{"formula": "lithium bismuthide", "sg": "No. 194", "xc": "PBE0", "calculated energy gap [eV]": 1.54, "experimental value": "Li3Bi (Fm-3m): band gap = 0.7 eV (thermal gap)"}
{"formula": "MoW₂O₉", "sg": "No. 164", "case": "+1.2% biaxial strain in the (11-20) plane", "xc": "PBEsol", "atomic volume [Å³ per atom]": 13.9}
{"formula": "hcp cadmium", "xc": "MACE-MPA-0 (machine-learned potential)", "atomic volume [Å³ per atom]": 23.0, "experimental value": "volume = 21.59 Å³/atom (diffraction)"}
{"formula": "BST50", "sg": "No. 6", "case": "-1.5% uniaxial strain along [100]", "xc": "rigid-ion Morse (force field)", "remark": "doubtful", "E(ε) − E(0) [meV atom⁻¹]": 1.331, "longitudinal stress in uniaxial tension (+) or compression (−) [GPa]": -2.336}